First-principles data

[GGA-PBE] HfWMo2N4 in P2/m, at 6 GPa: theoretical band gap = 0.00 eV
[PET-OMat-S (machine-learned potential)] Ga₇AlSb₈ (gallium aluminum antimonide) in P-4m2, tetragonal: bulk modulus = 46 GPa
[GGA-PBEsol] ZnGa₂S₂Se₂ in C2, monoclinic: volume = 22.0 Å³ per atom
[MACE-MPA-0 (machine-learned potential)] GaSn₁₁ intermetallic in Cm, monoclinic, (001)-plane biaxial strain: -0.8%: volume = 27.4 Å³ per atom
[HSEsol] 2H-copper gallium oxide in P6₃/mmc, hexagonal, (0001)-plane biaxial strain: -1.5%: theoretical smallest direct gap = 3.541 eV [measured: CuGaO2 (Pna21): optical gap = 1.47 eV (at an unstated temperature, by diffuse reflectance, on a powder)]
[SevenNet-0 (machine-learned potential)] Fe₂CoPd intermetallic in Pmmm, orthorhombic (remark: doubtful: it relaxed to a cell whose proportions differ from the given one's by over 8%): volume = 12.5 Å³ per atom
[GGA-PBE] FeCoPt intermetallic in Imm2, orthorhombic: net moment = 1.58 μB per atom
[GGA-PBEsol] Pb₄CI₄ in I4/mmm, tetragonal: theoretical band gap = 0.00 eV
[GGA-PBE] CrMoO6 in P4/mmm: lattice constant a = 5.245 Å, lattice constant c = 3.739 Å, density = 3.938 g/cm³, mean distance to the nearest neighbour = 1.830 Å
[MEAM (force field)] MnFeNi₆ intermetallic in Cmmm, orthorhombic: lowest optical phonon at the zone centre (negative if imaginary) = 141.1 cm⁻¹
[GGA-PBEsol] Nb3VC2N2 in Cm, +1% uniaxial strain along [001]: longest distance from C to its first shell of neighbours = 2.338 Å, mean transverse strain = -0.298 %
[GFN1-xTB (tight binding)] GaAlP₂ (gallium aluminum phosphide) in R3m, rhombohedral, (11-20)-plane biaxial strain: +2%: volume = 22.6 Å³ per atom
[GGA-PBEsol] Bi₂Se₂Te, freestanding sheet: theoretical band gap = 1.13 eV
[MACE-MPA-0 (machine-learned potential)] HfNbTi₂O₈ (hafnium niobium titanium oxide) in Pmmm, orthorhombic: volume = 11.7 Å³ per atom
[HSE06@PBE] AgNbO3 in Cmcm: theoretical band gap = 2.90 eV [measured: AgNbO3 (phase not stated): band gap = 2.8 eV (approximate)]
[r²SCAN] VMoN₂ (vanadium molybdenum nitride) in P-3m1, trigonal, P-3m1-ordered, unlike-pair fraction 12% (remark: doubtful: it includes the strain energy of another functional's geometry): energy relative to the P3m1 order with 12% unlike pairs = 1.586 meV/atom
[LDA] TiNiSi₄ (titanium nickel silicide) in Amm2, orthorhombic: density of states within about 0.2 eV of the Fermi level = 0.558 states/eV per atom
[GFN1-xTB (tight binding)] In3GaN4 in Pm, -2% biaxial strain in the (001) plane: volume = 15.8 Å³ per atom
[PBE+U] FeCoTe₃O₈ in C2, monoclinic: volume = 15.5 Å³ per atom
[GGA-PBE] Hf₂NbTi₃C₆ (hafnium niobium titanium carbide) in C2/m, monoclinic, ε_biax = -3.6% in the (001) plane, all other strains zero: density of states within about 0.4 eV of the Fermi level = 0.205 states/eV per atom, energy relative to the unstrained cell = 67.06 meV/atom, mean in-plane stress, positive in tension = -28.43 GPa
[SCAN] B2 NiMn (remark: doubtful: it includes the strain energy of another functional's geometry): energy of formation = -0.13 eV per atom
[SevenNet-0 (machine-learned potential)] CaPbHf₂O₆ (calcium lead hafnium oxide) in P4/mmm, tetragonal: volume = 14.1 Å³ per atom
[rVV10] Fe₂PdMn intermetallic in P3m1, trigonal, (0001)-plane biaxial strain: +2% (remark: not the ground state; doubtful): volume = 13.0 Å³ per atom
[LDA] HfSSe in P3m1, -1% biaxial strain in the (0001) plane: theoretical smallest direct gap = 1.344 eV
[LDA] InAlN₂ (indium aluminum nitride) in P3m1, trigonal: energy of formation = -0.83 eV per atom
[optB88-vdW] CuAu-ordered GaAlN₂ (remark: doubtful: it includes the strain energy of another functional's geometry): energy of formation = -1.14 eV per atom
[WC] TiCr₂Ga₆ intermetallic in C222, orthorhombic: net moment = 0.54 μB per atom
[PET-OMat-S+D3(BJ) (machine-learned potential)] CdPbSeTe in Pmm2, orthorhombic, with the lattice vectors of CdHgSeTe: lowest optical phonon at the zone centre (negative if imaginary) = -47.99 cm⁻¹
[GGA-PBEsol] AlTaO4 in Pbcn: lattice constant a = 4.474 Å, lattice constant b = 11.30 Å, lattice constant c = 4.767 Å, density = 7.495 g/cm³, mean distance to the nearest neighbour = 1.891 Å, shortest distance from Al to its first shell of neighbours = 1.878 Å [measured: a = 4.473, b = 11.308, c = 4.775 Å (diffraction, on the paper's own axes), density = 7.47 g/cm³ (alumotantite)]
[GGA-PBE] rutile (titania), under 12 GPa: lattice constant a = 4.550 Å, lattice constant c = 2.939 Å, density = 4.360 g/cm³, mean distance to the nearest neighbour = 1.939 Å, shortest distance from Ti to its first shell of neighbours = 1.939 Å, longest distance from Ti to its first shell of neighbours = 1.952 Å [measured: TiO2 (rutile, P42/mnm) at ambient pressure: a = 4.584, c = 2.953 Å, density = 4260 kg/m³ (298 K)]
[SevenNet-0 (machine-learned potential)] NiAl₂ intermetallic in P-3m1, trigonal, (0001)-plane biaxial strain: +0.5% (remark: without LO-TO splitting): top optical phonon = 399 cm⁻¹
[SevenNet-l3i5+D3(BJ) (machine-learned potential)] HgZnSSe in R3m, at 2 GPa (remark: without LO-TO splitting): top optical phonon = 288 cm⁻¹